1. Fe2CoPt2Ni in P4mm, No. 99, (110) face, 7.5 Å slab: PET-OMat-S (machine-learned potential) surface energy 2.2 J/m2
2. ZrCu4Al8 in Immm, neutral Cu vacancy, 26-atom cell, from the pure elements: OFR2 (remark: doubtful: it includes the strain energy of another functional's geometry) formation energy 0.8 eV
3. Zr5CN4 in Immm: MS-PBEl density of states within about 0.4 eV of the Fermi level 0.300 states/eV per atom
4. α-Li2IrO3 in C2/m, No. 12, (010) face, 12.6 Å slab: DFT-LDA (remark: doubtful: the gap is so narrow that the bands may be crossed or inverted) theoretical smallest direct gap 0.142 eV [experiment: bulk Li2IrO3 (C2/m): band gap = 0.34 eV (optical conductivity onset)]
5. Y3Ni2Si2 in Immm, (010) surface, 4.1 Å film: DFT (PBEsol) density of states within about 0.2 eV of the Fermi level 1.002 states/eV per atom
6. HfZrW2C4 in C2/m, No. 12, neutral vacant Hf site (Va_Hf), 32-atom supercell, elemental reference states: r²SCAN+SOC (remark: doubtful: it includes the strain energy of another functional's geometry) formation energy 4.2 eV
7. BaPdAg2Ga4 in R-3m, No. 166: hybrid DFT (HSE06) (remark: doubtful: it includes the strain energy of another functional's geometry) formation energy -0.3 eV/atom
8. Pb7S3Se4 in Cm, No. 8, As dopant on a Se site (As_Se) (site 1 of 4), substituted fraction x = 1/12: PET-OMAD-S (machine-learned potential) substitution energy 1.2 eV
9. PtNi3Al4 in I4/mmm, No. 139, neutral vacant Pt site (Va_Pt), 32-atom supercell, elemental reference states: hybrid DFT (HSE06) (remark: doubtful: it includes the strain energy of another functional's geometry) formation energy 2.5 eV
10. Hf3ZrC2S2 in P3m1, No. 156, Nb dopant on a Zr site (Nb_Zr), substituted fraction x = 1/4: DFT (r2SCAN) lattice constant a 3.381 Å, lattice constant c 11.99 Å, mean distance from the doped site to its 3 nearest neighbours 2.264 Å, change in volume per atom -0.762 %
11. V2Ir3Zn in P4/mmm, No. 123: DFT (r2SCAN) lattice constant a 2.794 Å, lattice constant c 10.50 Å
12. Ni8In in I4/mmm, No. 139, (110) face, 10.7 Å slab: PET-OMat-S (machine-learned potential) surface energy 2.4 J/m2
13. MoB in C2/c, No. 15, Ru dopant on a Mo site (Ru_Mo), substituted fraction x = 1/14: hybrid DFT (HSE06) density of states within about 0.4 eV of the Fermi level 0.331 states/eV per atom
14. Ca2ZrPd9 in P4/mmm, No. 123, neutral vacant Pd site (Va_Pd) (site 3 of 4), 24-atom supercell, elemental reference states: PET-OMAD-S (machine-learned potential) (remark: doubtful: the cell, or its vacuum, may be too small for this result) formation energy 1.1 eV
15. Y3NiIn5 in P-62m: DFT (r2SCAN) density of states within about 0.2 eV of the Fermi level 0.317 states/eV per atom
16. MgSc3Pt2 in Pmc2_1, No. 26: DFT (r2SCAN) density of states within about 0.4 eV of the Fermi level 0.793 states/eV per atom